anti-CdI2-type Ti2O (P-3m1); GGA-PBEsol; density of states within about 0.4 eV of the Fermi energy 0.435 states/eV per atom
Na3BS3 (sodium orthothioborate) (C2/c); r2SCAN meta-GGA; cell parameter a 11.71 Å; lattice constant b 6.604 Å; c lattice constant 8.327 Å; D_calc 2.052 g cm⁻³; mean nearest-neighbour (NN) spacing 2.243 Å; conventional unit-cell parameter β 117.8 degrees [observed: a = 11.853, b = 6.664, c = 8.406 Å (on the paper's own axes)]
3C-silicon carbide (F-43m), (110) surface, 7.8 Å film, hydrogen-capped; GGA-PBE; calculated smallest valence-to-conduction band gap at the same k-point 2.191 eV [observed: bulk SiC (3C, F-43m): smallest direct gap 6.0 eV (298 K)]
C16 Zr2Ni (I4/mcm), (101) surface, 8.0 Å film; DFT-LDA; work function 3.78 eV
Nb6AsP5 (C2), neutral missing Nb atom (site 1 of 4), 36-atom cell, from the pure elements; GGA-PBE (remark: doubtful); energy of formation 4.47 eV
ordered GaTe0.75Se0.25 (P3m1), Sb-for-Te substitution (site 2 of 3), 1 in 12; HSEsol (remark: doubtful); total spin magnetic moment of the cell 0.500 Bohr magnetons; largest on-site spin moment 0.107 Bohr magnetons
BN (boron nitride) (P-6m2), 2D slab, 3 layers; HSE06@PBE; calculated band-gap energy 5.73 eV [observed: BN (P-6m2): optical gap 6.1 eV (film, 1 layer, 10 K, deep-UV reflectance and photoluminescence)]
GdPt3 (Pm-3m), (111) surface, 9.4 Å film; r2SCAN meta-GGA; specific surface energy 1.63 J m-2
ordered Hf0.5Ti0.5Si (Pmn21); r2SCAN meta-GGA; cell parameter a 3.700 Å; lattice constant b 6.686 Å; c lattice constant 5.124 Å
fcc copper, neutral N at an interstitial site, 27-atom cell, from the pure elements; PET-MAD-S 1.6 (machine-learned potential); energy of formation 2.00 eV
NiCo2S4 (nickel cobalt sulfide) (I41/amd), Cu-for-Ni substitution, 1 in 4; revPBE; density of states within about 0.4 eV of the Fermi energy 0.517 states/eV per atom
TaSiAs (P4/nmm), (100) surface, 3.5 Å film; GGA-PBE; work function 4.75 eV
YScN2 (P4/mmm), (110) surface, 4.7 Å film; DFT-LDA; valence band maximum below the vacuum level 3.20 eV
Cs2SnI4Cl2 (I4/mmm); B3LYP; calculated band-gap energy 1.76 eV
Ta2VC3 (P-3m1), neutral C vacancy (next to 3 Ta and 3 V), 24-atom cell; GGA-PBE; average displacement of first-nearest-neighbor atoms away from the defect site 0.070 Å; greatest distance moved by any host atom 0.118 Å
WMoS2Se2 (Pm), sheet, 2 layers; PBE0@PBE; calculated band-gap energy 2.18 eV [observed: WMoS2Se2 (alloy, P63/mmc): optical gap 1.74 eV (nanostructure, UV-Vis absorbance)]
chalcopyrite copper gallium sulfide, (110) surface, 5.6 Å film; GGA-PBEsol; CBM depth below vacuum 4.59 eV
ordered Ge0.5Si0.5O2 (P2/c), (001) surface, 4.7 Å film; HSE06@PBE; calculated smallest valence-to-conduction band gap at the same k-point 5.865 eV
anatase-type tin dioxide (I41/amd), Nb-for-Sn substitution, 1 in 10; GGA-PBE (remark: doubtful); energy of substitution -3.36 eV
ordered In2S1.5Te1.5 (Cm), 2D slab, 1 layer; PBE+D3(BJ); energy of cleavage 0.38 J m-2
ordered InTe0.5Se0.5, P-for-Te substitution in a sheet, 25% P; HSEsol (remark: doubtful); CBM depth below vacuum 5.29 eV
SnGe2SeTe2 (P3m1), (11-20) surface, 4.2 Å film; GGA-PBE; valence band maximum below the vacuum level 4.77 eV
orthorhombic tin monoselenide (Pnma), 2D slab, 3 layers; HSE06@PBE; CBM depth below vacuum 3.44 eV [observed: SnSe (orthorhombic (GeS-type, Pnma)): electron affinity 4.03 eV ((100) face, photoemission plus optical absorption)]
In2GaAlAsP3 (Cm); DFT-LDA (remark: doubtful: it includes the strain energy of another functional's geometry); energy relative to the composition-weighted average of In2GaAlAs4 and In2GaAlP4 in their Cm forms 0.837 meV atom⁻¹